With r²SCAN, we obtain for Ta₄Mo (I4/m) a magnetization M of 0.0 Bohr magnetons per atom. Calculations on As₂S₅ (P2₁/c) with the Bethe-Salpeter equation (on r2SCAN's bands) yield a Bethe-Salpeter binding energy E_b of the first singlet exciton of 0.745 eV, an energy of the first bright exciton relative to the lowest singlet exciton of 254 meV, an offset above S_1 of the lowest singlet exciton that is not optically dark of 37 meV, a total oscillator strength per unit volume of the lowest-energy bright exciton of 0.19 per nm³, an oscillator strength f of the lowest-energy bright exciton, maximized over light polarization of 0.6 per nm³ and a ΔE_ST of 342.4 meV. With r2SCAN, for the best-conducting or the mean polarisation, we obtain for TaAl₅ (P4/nmm) (remark: above a zero of ε1 at 0.91 eV that is too damped to count) a lowest plasmon energy ħω_p (highest-conductivity or averaged polarization) of 17.18 eV. With r2SCAN's bands fitted to HSE06's (with spin-orbit coupling), we obtain for Cu2BeGeS4 (I-4) (temperature: 600, bands: hse06, carriers: electrons, doping: 19) a SOC-included HSE06 gap of the input bands of 2.35 eV. With r2SCAN+rVV10, we obtain for LiPbP₃O₉ (P1̄) a volumetric mass density of 4.32 g cm⁻³, an energy relative to the most stable decomposition products of 0 meV per atom and an E_coh per atom of 5.25 eV/atom. Calculations on AuCu3-type YTl₃ with the Boltzmann equation for a metal (r2SCAN, scaled by Ziman's formula, with PBEsol's spin-orbit correction) yield a phonon-limited resistivity at 77 K from the Ziman formula (r2SCAN, including any spin-orbit correction) of 6.42 uOhm cm. In experiments on RuAl (Pm-3m), the volume is 13.39 Å³/atom (diffraction). With r²SCAN, we obtain for B2 RuAl a volume per atom of 13 Å3/atom. With r2SCAN+rVV10, we obtain for SrGaGeH (P3m1) a shear modulus of 46 GPa and a Young's modulus of 107 GPa. With Boltzmann equation in the hybrid HSE06, we obtain for Lu₂Hf₂O₇ (C2/m) a relative coherence contribution to the lattice thermal conductivity at 300 K (BTE, HSE06) of 5.64 %, a κ_L anisotropy (max/min) at 300 K from the HSE06 phonon BTE of 1.09, a lowest principal lattice thermal conductivity (LTC) at 300 K from an HSE06 phonon BTE calculation of 5.33 W/m-K, a mean phonon Γ/ω (HSE06, 300 K) of 3.1 % and an average lattice thermal conductivity at 300 K from the Boltzmann transport equation (HSE06) of 5.51 W/m-K. Calculations on ordered Mg₀.₅Zn₀.₅S (Pna2₁) (temperature: 900, bands: hse06, carriers: electrons, doping: 19) with perturbation theory (r2SCAN) yield a high-frequency dielectric constant used as input to AMSET of 4.5. Calculations on the (010) surface of Y2Ga (Pnma) with r2SCAN+rVV10 yield a surface energy per unit area of 1.3 J/m2. Calculations on CsSH (I4/m) with r²SCAN yield a magnetization M of 0.0 Bohr magnetons per atom. Calculations on Y₃Cu₂Ga₇ (Cmmm) with r²SCAN yield a volume per atom of 19 Å3/atom. With G0W0@r2SCAN, we obtain for Sc₂PdAl (P4/mmm) a hot-electron lifetime at 2 eV (G0W0) of 4.1 fs, a mean free path for inelastic scattering of 2 eV electrons at the G0W0 level of 1.1 nm, a mean free path for inelastic scattering of 5 eV electrons at the G0W0 level of 0.4 nm, a quasihole lifetime at 2 eV from one-shot GW of 5.4 fs and a hot-hole inelastic mean free path λ_h at 2 eV from one-shot GW of 2.9 nm. With vdW-DF3-opt2, we obtain for BaRuB (P4/nmm) a volumetric mass density of 5.42 g cm⁻³, an energy relative to the most stable decomposition products of 7 meV per atom and a total DOS at the Fermi energy of 0.78 per eV per atom. With r²SCAN, we obtain for HfSi₂O₆ (P4₂/mnm) a shear modulus of 158 GPa and a Young's modulus of 396 GPa. Calculations on NdSBr (P2₁/c) with r2SCAN+rVV10 yield a bulk modulus of 45 GPa. With strained cells' levels (r2SCAN, without spin-orbit coupling), we obtain for Li₅BiS₄ (P2/m) (temperature: 900, bands: hse06, carriers: electrons, doping: 19) a deformation potential constant E_1 for electrons of 4.3 eV. Calculations on Zr₃Sn₇O₂₀ (Cmmm) with HSE06 yield a theoretical VBM–CBM gap of 4.0 eV. With r2SCAN+rVV10, we obtain for AgCu₂AsTe₄ (I4̄) a bulk modulus of 56 GPa. With r²SCAN, we obtain for inverse trirutile V₂WO₆ a formation enthalpy of -2.5 eV/atom. Calculations on Ba₂O(SO₄) (C2/m) with r2SCAN0 yield a formation enthalpy of -2.5 eV/atom. With HSE06, we obtain for wadeite-type Rb₂TiSi₃O₉ (temperature: 300) a BTE-calculated κ_latt in the direction of easiest heat flow at 300 K (DFT-HSE06) of 3.25 W/m-K, an average isotopically pure lattice thermal conductivity at 300 K (BTE, HSE06) of 2.60 W/m-K, a Γ_4ph/Γ_total of heat-carrying modes (300 K, BTE, HSE06) of 12.5 %, a MFP below which phonons contribute 50% of κ_lat at 300 K (HSE06, BTE) of 4.2 nm, a 300 K lattice thermal conductivity (LTC) along a from the Peierls–Boltzmann equation using HSE06 of 2.23 W/m-K and a lattice thermal conductivity along the b axis at 300 K from the Boltzmann transport equation with HSE06 of 2.23 W/m-K. Calculations on rock salt TiO with r²SCAN yield a shear modulus of 71 GPa and a Young's modulus of 189 GPa.